Crystal, Symmetry, Case, Method, Remark, Result, measured
NbNi3, Pm-3n, -, HISS, -, density of states within about 0.2 eV of the Fermi level 0.441 states/eV per atom, -
tantalum fluoride (TaF4), I4/mmm, -2% biaxial strain in the (001) plane, rVV10, -, "density of states within about 0.2 eV of the Fermi level 0.593 states/eV per atom; energy relative to the unstrained cell 11.00 meV/atom; mean in-plane stress, positive in tension -7.225 GPa", -
BaZnGa2Al, I-4m2, -2% uniaxial strain along [001], LDA, -, "density of states within about 0.2 eV of the Fermi level 0.337 states/eV per atom; energy relative to the unstrained cell 2.044 meV/atom; uniaxial stress, positive in tension -1.422 GPa", -
hafnium boride (Hf3B4), Immm, -, HSE06, -, density of states within about 0.2 eV of the Fermi level 0.200 states/eV per atom, -
yttrium oxide (Y3O), P6322, on the lattice of Sc3O, HSE06, -, density of states within about 0.2 eV of the Fermi level 0.920 states/eV per atom, -
Ag-Zn-Al compound Ag4Zn2Al, Cmmm, -, r2SCAN+SOC, doubtful, density of states within about 0.2 eV of the Fermi level 0.318 states/eV per atom, -
La-Pt-Al compound LaPt2Al3, P6/mmm, -, r2SCAN+SOC, -, density of states within about 0.2 eV of the Fermi level 0.529 states/eV per atom, -
La-In-Ga compound La3In2Ga, P-3m1, -, r2SCAN, -, density of states within about 0.2 eV of the Fermi level 0.491 states/eV per atom, -
Ta-Pt-Pd compound Ta2PtPd, Cmmm, -, BEEF-vdW, -, density of states within about 0.2 eV of the Fermi level 0.707 states/eV per atom; mean Fermi velocity 5.079 10⁵ m/s; shear modulus (Hill average) 91.09 GPa; Young's modulus (Hill average) 239.9 GPa; Poisson's ratio (Hill average) 0.317; longitudinal speed of sound in a polycrystal 4.519 km/s, -
Ta-Pd compound TaPd2, Cmcm, -, PBEsol, -, density of states within about 0.2 eV of the Fermi level 0.585 states/eV per atom, -
Heusler ScCu2In, Fm-3m, +1% biaxial strain in the (001) plane, r2SCAN, -, "density of states within about 0.2 eV of the Fermi level 0.352 states/eV per atom; mean Fermi velocity 6.197 10⁵ m/s; energy relative to the unstrained cell 1.433 meV/atom; mean in-plane stress, positive in tension 1.347 GPa", -
tantalum cobalt germanide (TaCoGe), P4/nmm, -, r2SCAN+SOC, -, density of states within about 0.2 eV of the Fermi level 0.355 states/eV per atom, -
Heusler TiCo2Al, Fm-3m, -, WC, -, density of states within about 0.2 eV of the Fermi level 0.483 states/eV per atom; mean Fermi velocity 2.874 10⁵ m/s; spin polarisation near the Fermi level 61.25 %; largest spin moment on one atom 0.562 μB, ordered moment 0.35 μB (for Co)
As3GeHf2, P-4m2, -, N12-SX, -, density of states within about 0.2 eV of the Fermi level 0.224 states/eV per atom, -
PdNiSn4, P4/mmm, -, LDA, -, density of states within about 0.2 eV of the Fermi level 0.425 states/eV per atom, -
Fe-Ga compound Fe5Ga, Cmmm, +1.6% biaxial strain in the (001) plane, HSE06, -, "density of states within about 0.2 eV of the Fermi level 0.284 states/eV per atom; spin polarisation near the Fermi level -25.82 %; largest spin moment on one atom 3.086 μB; energy relative to the unstrained cell 3.342 meV/atom; mean in-plane stress, positive in tension 2.581 GPa", -